{"compound": "monoclinic Sr2Sb2O2Se3", "space_group": "C2/m, #12", "system": "start: r²SCAN", "method": "G₀W₀@r2SCAN", "minimum direct band gap Eg (G0W0 on r2SCAN) [eV]": 1.58, "smallest vertical gap minus band gap by single-shot GW on r2SCAN orbitals [eV]": 0.09, "measured": "Sr2Sb2O2Se3 (P21/c): band gap = 1.72 eV (powder, diffuse reflectance)"}